Simulation summary

Within PBEsol, aluminum gallium antimonide (AlGa₂Sb₃) (P3m1) is found to have an atomic volume of 28.8 Å³/atom.
Within r2SCAN, rock-salt aluminium nitride is found to have a hole effective mass (harmonic mean over directions) of 0.576 m₀.
intermetallic LaMn₄Al₈ (I4/mmm) was studied in PBEsol, where its unit-cell parameter a equals 8.847 Å, its c-axis lattice parameter equals 5.142 Å, its ρ equals 4.741 g/cm3 and its nearest-neighbor distance averaged over all atoms equals 2.636 Å. In experiments on it, a = 9.02, c = 5.16 Å (ThMn12 type).
Within PBEsol, lithium cobalt manganese oxide (Li₂CoMn₃O₈) (R3m) is found to have a unit-cell parameter a of 5.691 Å, a c-axis lattice parameter of 14.10 Å, a ρ of 4.606 g/cm3, a nearest-neighbor distance averaged over all atoms of 1.885 Å, a smallest first-neighbour distance of cobalt of 1.874 Å and a longest Co bond length in the first coordination shell of 1.945 Å.
intermetallic CoCu (Cmmm) (at p = 5 GPa) was studied in PBEsol, where its atomic volume equals 10.7 Å³/atom.
tellurium-I was studied in PBE+D3(BJ) (remark: without LO-TO splitting), where its top zone-centre optical mode equals 126 cm⁻¹. Experiment gives it a highest zone-centre phonon of 141 cm⁻¹ (Raman at room temperature).
Within PBE, intermetallic NbMo (Pm3̄m) is found to have a second-order elastic constant C44 of 61.26 GPa, an isotropically averaged Drude plasma energy of 8.212 eV, a product of resistivity and electron mean free path, averaged over directions of 6.454 10⁻¹⁶ Ω m², a Poisson's ratio (Voigt–Reuss–Hill average) of 0.335, a vL (polycrystal) of 5.902 km s⁻¹ and a transverse acoustic velocity vT in polycrystalline form of 2.943 km s⁻¹.
Within GFN1-xTB (tight binding), indium gallium aluminum nitride (In₂GaAlN₄) (I4̄) (strained +3% in shear between [100] and [001]) is found to have an E_strained − E_unstrained of 2.062 meV per atom and a shear stress component of 1.505 GPa.
strontium copper oxide (SrCu₂O₃) (Cmmm) was studied in LDA (remark: without LO-TO splitting), where its top zone-centre optical mode equals 624 cm⁻¹.
PbAl2ZrO6 (Imm2) was studied in MACE-MPA-0+D3(BJ) (machine-learned potential), where its wavenumber of the lowest-lying optical phonon at the Brillouin zone centre (negative if imaginary) equals -200.6 cm⁻¹.
In3GaSe4 (P3m1) (+1% biaxial strain in the (0001) plane) was studied in HSE06@PBE, where its theoretical Eg equals 0.71 eV.
hafnium vanadium titanium oxide (HfVTi₂O₈) (P422) was studied in PET-OMat-S (machine-learned potential), where its second-order elastic constant C11 equals -90.72 GPa, its second-order elastic constant C12 equals 600.8 GPa, its second-order elastic constant C13 equals 129.6 GPa, its second-order elastic constant C33 equals 478.2 GPa and its second-order elastic constant C44 equals -98.66 GPa.
L21 Ni₂MnIn was studied in PW91, where its net magnetization equals 1.08 Bohr magnetons per atom. In the lab, it shows a saturation moment per atom of 1.143 μB (low-temperature magnetization).
Within MACE-MPA-0 (machine-learned potential), calcium iridium oxide (Ca₂IrO₄) (Cmce) is found to have an atomic volume of 12.9 Å³/atom. Experimentally, Ca2IrO4 (P-62m) has a volume of 11.70 Å³/atom (diffraction).
Within PW91, Cd₄PTe₂Br (Pmm2) is found to have a bulk modulus of 30 GPa.
Al₂NAs (Pmn2₁) (+2% uniaxial strain parallel to [100]) was studied in PET-MAD-S 1.6 (machine-learned potential), where its E_strained − E_unstrained equals 2.734 meV per atom and its tension-positive uniaxial stress equals 2.813 GPa.